Crystal, Symmetry, System, Functional, Result, observed
H-type La2Si2O7, -, -, r²SCAN, lattice constant a 6.820 Å; lattice constant b 6.875 Å; lattice constant c 12.52 Å, "a = 6.811, b = 6.866, c = 12.502 Å (single crystal, single-crystal diffraction, on the paper's own axes)"
LaZrNi4Ga2, P-6m2, "point defect Fe_Ni (10-fold site), 6.25% Fe doping", r²SCAN, lattice constant a 4.119 Å; lattice constant c 8.800 Å; mean distance from the doped site to its 10 nearest neighbours 2.664 Å; change in volume per atom 0.055 %, -